Computed values

AgRbCsCl₇ in I4̄m2 by TM => electron effective mass 0.43 m₀
Zn₃MgTe₄ in P4̄3m, -1.5% biaxial strain in the (110) plane by DFT (LDA) => calculated smallest direct gap 1.396 eV; vs measured: unstrained Zn3MgTe4 (alloy, F-43m): band gap = 2.4 eV (UV-vis-NIR transmittance)
Al₂PtMo in P4/mmm, -1% biaxial strain in the (001) plane by HSEsol+SOC => DOS within ~0.2 eV of EF 0.409 states/eV per atom, average Fermi velocity 3.316 10⁵ m/s, elastic strain energy 3.354 meV per atom, mean in-plane stress (negative in compression) -3.727 GPa
TiTaW2 in Pmmm by DFT-HSE06 => DOS within ~0.2 eV of EF 0.941 states/eV per atom, average Fermi velocity 5.558 10⁵ m/s
In₅P₂Sb₃ in R3m by DFT-PBEsol => modulus of rigidity (Hill average) 22.43 GPa, modulus of elasticity (Hill average) 58.39 GPa, elastic tensor component C11 81.68 GPa, elastic tensor component C12 35.10 GPa, elastic tensor component C13 28.73 GPa, elastic tensor component C33 94.01 GPa
AlMn₂Ge in I4mm by AM05 (remark: doubtful: it includes the strain energy of another functional's geometry) => formation energy per atom -0.23 eV atom⁻¹
SbNbO₄ in Cmc2₁, -1.6% biaxial strain in the (001) plane by DFT-HSE06 (remark: without LO-TO splitting) => maximum zone-center phonon frequency (no LO-TO splitting) 925 1/cm
IrScSi₃ in I4mm by DFT-HSE06 => elastic tensor component C33 276.4 GPa, elastic tensor component C44 43.46 GPa, ν (Hill average) 0.349, isotropic aggregate VP 5.623 km s⁻¹, transverse acoustic velocity vT in polycrystalline form 2.707 km s⁻¹, Debye temperature from elastic constants 358.9 K